orthorhombic Ca3Mn2O7 (Cmc21): calculated and measured properties

Band gap: calculated: r2SCAN+U 1.58 eV; r2SCAN+U+rVV10 1.61 eV; PBEsol 0.59 eV; LDA 0.47 eV; HSE06 2.69 eV; r²SCAN 1.44 eV | experiment: 1.29 eV (polycrystal, 295 K, diffuse reflectance)
Volume: calculated: PBEsol 10.96 Å³/atom; PET-OMat-S (machine-learned potential) 11.61 Å³/atom; r2SCAN+U 11.07 Å³/atom; PBE+U 11.58 Å³/atom; r2SCAN+U+rVV10 10.97 Å³/atom; HSE06 10.97 Å³/atom; r²SCAN 11.01 Å³/atom | experiment: 11.10 Å³/atom (298 K, diffraction)